Task: estimate the isotropic Eliashberg theory in PBEsol result for BaAg (space group Pm-3m).
Answer: superconducting Tc within the isotropic approximation to Eliashberg theory 0.9 K

Q: What does r²SCAN give for cubic double perovskite Rb₂NaBiF₆?
A: The calculated band gap Eg is 5.53 eV.

Q: What does DD-r2SCANH with spin-orbit coupling give for K₂CaSiTe₄ (space group I4̄2m, #121)?
A: The DD-r²SCANH Eg(min. direct) − Eg(fundamental) is 0.00 eV.

Q: What does an optimally tuned hybrid (PBE-based, with a spin-orbit correction) give for 3R-copper aluminum oxide?
A: The min. direct gap minus Eg (optimally tuned hybrid DFT) is 0.46 eV.

Q: What does r²SCAN give for ScRh₂B₂C (space group I4/mmm, #139)?
A: The ρ is 6.71 g/cm3, the formation energy ΔEcp relative to the most competing phases is 124 meV/atom, the cohesive energy Ec is 6.34 eV/atom and the density of states at the Fermi level is 0.34 per eV per atom.

Q: What does r2SCAN+rVV10 give for ScNb₃C₄ (space group P4/mmm, #123)?
A: The ρ is 6.78 g/cm3, the formation energy ΔEcp relative to the most competing phases is 35 meV/atom, the cohesive energy Ec is 7.65 eV/atom and the density of states at the Fermi level is 0.25 per eV per atom.

Q: What does r2SCAN with spin-orbit coupling give for Ag₂IrNbS₄ (space group R3m, #160)?
A: The valence-band-edge spin splitting calculated with r²SCAN is 117 meV, the r2SCAN spin splitting at the conduction band minimum is 4 meV and the valley splitting at the valence band maximum (r2SCAN) is 117 meV.

Task: estimate the r²SCAN result for LiZn₄P₃ (space group R3̄m, #166).
Answer: enthalpy of formation -0.39 eV/atom

Q: What does PBEsol give for Zr2CuSb3 (space group P-4m2)?
A: The intrinsic coherence length ξ0 is 708 nm, the electron–phonon coupling constant times mean square phonon energy is 100 meV², the clean-limit London penetration depth is 68 nm and the Allen–Dynes logarithmic average frequency is 12.6 meV.

Q: What does phonons alone in r2SCAN, at 300 K give for SrRhSi (space group P4/nmm, #129)?
A: The electron λ_mfp (300 K, r2SCAN) is 11.6 nm.

Task: estimate the HSE06 result for vacancy-ordered double perovskite cesium hexachloroplatinate.
Answer: calculated band gap Eg 3.31 eV
In the lab, Cs2PtCl6 (Fm-3m) shows an optical gap of 2.16 eV (powder).

Q: What does optB86b-vdW give for germanium telluride (space group Pmn2₁, #31)?
A: The net magnetic moment μ is 0.00 μB/atom.

Task: estimate the r²SCAN result for Ga₄GeSiS₄ (space group R3m, #160).
Answer: enthalpy of formation -0.59 eV/atom

Task: estimate the PBEsol result for strontium subnitride (space group P3̄m1, #164).
Answer: ρ(300 K) 8.4 uOhm cm

Task: estimate the r2SCAN+rVV10 result for CaICl (space group Pnma).
Answer: net magnetic moment μ 0.00 μB/atom

Task: estimate the r²SCAN result for CuGaGe2P4 (space group Pc).
Answer: calculated minimum direct band gap 0.98 eV

Q: What does r²SCAN give for BAsO₃ (space group Cc, #9)?
A: The calculated band gap Eg is 5.04 eV.

Q: What does HSE06 give for MgZnO₂ (space group I4₁/amd, #141)?
A: The calculated band gap Eg is 3.76 eV.
In experiments on MgZnO2 (alloy, P63mc), the band gap is 4.5 eV (film).

Task: estimate the r²SCAN result for Pd5TlAs (space group P4/mmm).
Answer: net magnetic moment μ 0.00 μB/atom

Task: estimate the r2SCAN+rVV10 result for cesium tin bromide (space group Cmc2₁, #36).
Answer: ρ 4.22 g/cm3, formation energy ΔEcp relative to the most competing phases 19 meV/atom and cohesive energy Ec 3.08 eV/atom

Task: estimate the r2SCAN+rVV10 result for K3Au3BiSb (space group R3m).
Answer: volume per atom 29.8 Å³/atom

Task: estimate the r²SCAN result for BaIn₂Al₂ (space group P4/nmm, #129) (no spin).
Answer: enthalpy of formation -0.38 eV/atom

Q: What does r²SCAN give for NaHgBi (space group P6₃mc, #186)?
A: The volume per atom is 28.2 Å³/atom.

Task: estimate the r²SCAN result for Zr₂PoO₆ (space group P3̄1m, #162).
Answer: volume per atom 13.6 Å³/atom